Computed values

LAK predicts that trigonal C1 Ge2 Si1 in P3m1, trigonal (under an applied pressure of 8 GPa) has a theoretical Eg of 0.0 eV.
rev-vdW-DF2 predicts that trigonal Ge2 S5 Sc2 in P-3m1, trigonal has a theoretical Eg of 0.9 eV.
HSE06@PBE predicts that CsKF2 in P4/mmm has a theoretical Eg of 6.9 eV.
LDA gives tetragonal O3 W1 in P-421m, tetragonal a theoretical Eg of 0.9 eV. In the lab, O3 W1 (P21/c) shows a band gap of 2.6 eV (n-type).
HSE06@PBE predicts that tetragonal Cd1 Mg2 O4 Zn1 in P4mm, tetragonal has a theoretical Eg of 1.8 eV.
GGA-PBE gives cubic Cl6 Cs2 Cu1 Ga1 in Fm-3m, cubic a theoretical Eg of 0.0 eV.
GGA-PBE gives hexagonal As1 Au2 La2 Sn1 in P-6m2, hexagonal (-3% biaxial strain parallel to (0001), zero out-of-plane strain) a theoretical Eg of 0.0 eV.
PBE+D3(BJ) gives NaSb2NbO6 in P4mm (at 2 GPa) a theoretical Eg of 0.7 eV.
GW (G0W0 from PBEsol) gives hexagonal As1 I2 Sr2 Tl1 in P-6m2, hexagonal (biaxially strained by +1.5% in the (0001) plane) a theoretical Eg of 1.0 eV.
HSE06 gives RbZn4As3 in P4/mmm (+1.6% uniaxial strain along [110], other dimensions held) a theoretical Eg of 0.6 eV. Experimentally, unstrained RbZn4As3 (P4/mmm) has a band gap of 0.58 eV (polycrystal, Arrhenius fit of intrinsic resistivity above 595 K).
RPBE gives CuPt-type In0.5Ga0.5P (under an applied pressure of 1.5 GPa) a theoretical Eg of 0.6 eV. Measurements on In0.5Ga0.5P (CuPt-ordered, R3m) at ambient pressure find a band gap of 1.8 eV (298 K, spontaneously ordered sample, approximate value).
GGA-PBEsol predicts that orthorhombic ordered Hf0.75Ti0.25O2 in Cmmm, orthorhombic has a theoretical Eg of 1.7 eV.